DFT results

Calculations on D03 Fe3Ge with HLE17 yield a total magnetic moment per atom of 1.8 μ_B/atom. When it is measured, the saturation moment per atom is 1.323 μB (saturation magnetisation).
With GLLB-SC, we obtain for Cd3Zn3S2Se4 (Pm) a me* of 0.13 m_0.
Calculations on Ti2IrCo (R-3m) with MACE-MPA-0 (machine-learned potential) yield an incompressibility of 186 GPa.
Calculations on cadmium zinc mercury oxide (Cd3ZnHg2O6) (C2/c) with r²SCAN (remark: doubtful) yield a hole effective mass (harmonic mean over directions) of 1.045 m_0.
Calculations on rhenium molybdenum phosphide (ReMoP2) (P6_3/mmc) with PET-OMat-S (machine-learned potential) yield an average volume per atom of 14 Å^3/atom.
With r²SCAN, we obtain for tantalum iron phosphide (Ta6FeP2) (P-62m) (sheared by +2.25% between the [1-100] and [11-20] axes) a DOS near EF (about ±0.2 eV) of 0.652 states/eV per atom, a strain energy of 2.550 meV per atom and a shear component of the stress tensor of 2.334 GPa.
Calculations on Ni9AuBi2 (P4/mmm) (on the lattice of Ni9AuSn2) with GGA-PBEsol yield a total magnetic moment per atom of 0.0 μ_B/atom.
With r²SCAN, we obtain for ordered Mg0.25Cd0.25Zn0.5O (Pm) a me* of 0.22 m_0.
With MS-B86bl, we obtain for V2PdAuS4 (P312) a DOS near EF (about ±0.4 eV) of 0.441 states/eV per atom.
Calculations on Pb7Se3Te4 (R-3m) with PET-OMAD-S (machine-learned potential) yield an average volume per atom of 31 Å^3/atom.
Calculations on Ti2NbAl9 intermetallic (C2/m) (ε_biax = +3% in the (001) plane, all other strains zero) with PET-MAD-S 1.6 (machine-learned potential) yield a strain energy of 21.66 meV per atom and a mean biaxial stress (tension positive) of 7.007 GPa.
Calculations on strontium gallium silicide (Sr4GaSi3) (Pmm2) with PBEsol+D3(BJ) yield a DOS near EF (about ±0.2 eV) of 0.374 states/eV per atom.
Calculations on Pd7Al intermetallic (Fm-3m) with r²SCAN yield a DOS near EF (about ±0.2 eV) of 1.269 states/eV per atom.
Calculations on yttrium palladium antimonide (YPd6Sb) (P4/mmm) (under uniaxial strain of -2.4% in the [001] direction) with GGA-PBEsol yield an average volume per atom of 16 Å^3/atom.
Calculations on Sc3SbIn2F14 (Imm2) with GGA-PBEsol yield a hole effective mass (harmonic mean over directions) of 1.452 m_0.
Calculations on Li8Hg intermetallic (I4/mmm) with GGA-PBEsol yield an average volume per atom of 18 Å^3/atom.
With LDA, we obtain for ordered PdSe0.5S1.5 (P2_1) a theoretical electronic band gap of 0.0 eV.
Calculations on MgCuAgI4 (Aem2) with PET-OMat-S (machine-learned potential) yield a modulus of rigidity (Hill average) of 6.71 GPa, a polycrystalline Young's modulus (Hill) of 17.36 GPa, a Γ-point frequency of the computational cell's topmost phonon branch of 249.0 cm-1, an energy difference ΔE with respect to the I-4 ordered configuration of 2.739 meV per atom, a Poisson's ratio (Voigt–Reuss–Hill average) of 0.294 and an aggregate compressional wave velocity VP of 2.236 km/s.
With r²SCAN, we obtain for Pu2O3 (P-3m1) (+3.6% uniaxial strain along [11-20]) (remark: doubtful) a DOS near EF (about ±0.2 eV) of 0.821 states/eV per atom and a spin polarization around the Fermi energy of 100 %.
With MACE-MPA-0 (machine-learned potential), we obtain for MnFe6Al5 intermetallic (Cmmm) (-1% equibiaxial strain in (001)) a strain energy of 1.188 meV per atom and a mean biaxial stress (tension positive) of -1.610 GPa.
With MACE-MPA-0 (machine-learned potential), we obtain for iron titanium sulfide (FeTi2S4) (C2/m) (at 2 GPa) an average volume per atom of 15 Å^3/atom.
With MACE-MPA-0 (machine-learned potential), we obtain for Sc2SbSe (R-3m) an elastic stiffness c44 of 60.16 GPa, a Poisson's ratio (Voigt–Reuss–Hill average) of 0.235, an aggregate compressional wave velocity VP of 4.777 km/s, a vt (polycrystal) of 2.810 km/s and a Debye characteristic temperature from elastic data of 326.2 K.
With HSE, we obtain for ordered Mg0.5Zn1.5La (P4/mmm) a theoretical electronic band gap of 0.0 eV.
With LDA, we obtain for PtNi2In intermetallic (I-4m2) a DOS near EF (about ±0.2 eV) of 1.292 states/eV per atom and a mean carrier speed at the Fermi energy of 2.287 10⁵ m/s.